Calculated properties

r2SCAN+rVV10 run on Co2NbSe2 (space group Pnma) finished: V/N = 17.2 Å^3/atom
r2SCAN+rVV10 run on MgHgS2 (space group P-4m2) finished: V/N = 23.9 Å^3/atom
r2SCAN meta-GGA run on SrY15Au16 (space group Fm-3m) finished: V/N = 23.3 Å^3/atom
r2SCAN meta-GGA run on Mn2Co3Ga (space group Cmmm) finished: V/N = 11.8 Å^3/atom
r2SCAN+rVV10 run on Ba2Ge (space group Pnma) finished: V/N = 38.1 Å^3/atom; vs measured: volume = 38.42 Å³/atom (diffraction)
r2SCAN meta-GGA run on ScHf4TaGe4 (space group P4/m) finished: V/N = 18.4 Å^3/atom
r2SCAN meta-GGA run on half-Heusler ThNiSn finished: V/N = 23.5 Å^3/atom; vs measured: volume = 23.35 Å³/atom (diffraction)
r2SCAN meta-GGA run on β-gallia finished: V/N = 10.6 Å^3/atom; vs measured: volume = 10.44 Å³/atom (273 K, diffraction)